DFT results

hexagonal Na3Sr3AsSb2 (space group P-62m, #189), at 1.5 GPa by DFT (PBEsol) (remark: doubtful) -> mean electronic relative permittivity 9.306, long-wavelength refractive index (mean over directions) 3.050
alpha-stannous sulfide, -1% uniaxial strain along [001] by HISS -> calculated smallest direct gap 1.941 eV; vs measured: unstrained SnS (Pnma): smallest direct gap = 1.23 eV (20 K, photoreflectance)
RbSrH2F (space group P4/mmm) by r2SCAN meta-GGA -> volume 21.7 Å³ per atom
Sc4GaAs5 (space group Imm2) by OFR2 -> formation energy -0.81 eV per atom
rhombohedral BaMg2As2O8 (space group R-3, #148), at 6 GPa by r2SCAN meta-GGA -> change in volume -8.343 %
hexagonal Cu6InSn (space group P-6m2, #187) by DFT-LDA -> volume 13.3 Å³ per atom
orthorhombic MgS (magnesium monosulfide) (space group Pmmn, #59) by DFT-LDA -> volume 23.5 Å³ per atom; vs measured: MgS (Fm-3m): volume = 17.61 Å³/atom (diffraction)
orthorhombic TiGe (space group Imm2, #44), on the lattice of SnGe by HSEsol -> largest spin moment on one atom 1.392 μB
Mg2Cd2ZnTe5 (space group R3m) by PET-OMat-S+D3(BJ) (machine-learned potential) -> lowest optical phonon at the zone centre (negative if imaginary) 17.60 cm⁻¹
rhombohedral KTaO3 (potassium metatantalate) (space group R-3, #148) by DFT-LDA -> mean electronic relative permittivity 3.572, long-wavelength refractive index (mean over directions) 1.890, birefringence (extraordinary less ordinary index) -0.271; vs measured: KTaO3 (Pm-3m): electronic permittivity = 4.3 (single crystal, infrared reflectivity); KTaO3 (cubic, Pm-3m): refractive index = 2.24 (single crystal, at 623 nm)
rhombohedral MgZn4Se3Te2 (space group R3m, #160), +2% biaxial strain in the (0001) plane, other dimensions held by PET-OMat-S (machine-learned potential) (remark: without LO-TO splitting) -> highest zone-center phonon 289 cm⁻¹
monoclinic Ag2SiO3 (silver metasilicate) (space group P2_1/c, #14) by r2SCAN meta-GGA -> transverse speed of sound in a polycrystal 1.582 km/s, elastic Debye temperature 220.1 K
orthorhombic W3VSe4Te4 (space group Pmm2, #25) by HSE06 hybrid DFT -> density of states within about 0.4 eV of the Fermi level 0.176 states/eV per atom
monoclinic In4BNP4 (space group Cm, #8) by DFT (PBEsol) -> volume 20.0 Å³ per atom
monoclinic La2Ge2S3OCl2 (space group Pm, #6) by DFT (PBEsol) (remark: doubtful) -> static dielectric constant 11.5
orthorhombic Na3AsS4 (sodium tetrathioarsenate) (space group Pmn2_1, #31), on the lattice of Ag3AsS4 by DFT (PBEsol) (remark: without LO-TO splitting) -> highest zone-center phonon 432 cm⁻¹
monoclinic KInS (space group P2_1/m, #11) by r2SCAN meta-GGA -> hole mass (harmonic mean over directions) 0.609 m_e
orthorhombic Ca3MgO4 (space group Cmmm, #65), +1.6% uniaxial strain along [001] by r2SCAN meta-GGA -> lattice constant a 6.584 Å, lattice constant b 9.287 Å, lattice constant c 3.354 Å, density 3.376 g/cm³, mean distance to the nearest neighbour 2.294 Å, shortest distance from Ca to its first shell of neighbours 2.323 Å
monoclinic NaAuSrSe2 (space group P2/c, #13) by r2SCAN meta-GGA -> hole mass (harmonic mean over directions) 0.672 m_e
tetragonal NaBaSF (space group P4/nmm, #129) by DFT-LDA -> static dielectric constant 10.5
tetragonal Na2SrSiO4 (space group I-42m, #121) by DFT (PBEsol) -> static dielectric constant 19.6
Ruddlesden-Popper Sr3Fe2O6 (space group I4/mmm, #139), +4.5% shear strain between [001] and [110] by rigid-ion Morse (force field) (remark: not the ground state) -> energy relative to the unstrained cell 3.780 meV/atom, shear stress 1.939 GPa
orthorhombic CsNa2F3 (space group Immm, #71) by r2SCAN+D3(BJ)-ATM -> mean electronic relative permittivity 2.072, long-wavelength refractive index (mean over directions) 1.440
Sn3Ge8Si (space group P3m1) by r2SCAN meta-GGA -> lowest optical phonon at the zone centre (negative if imaginary) 34.96 cm⁻¹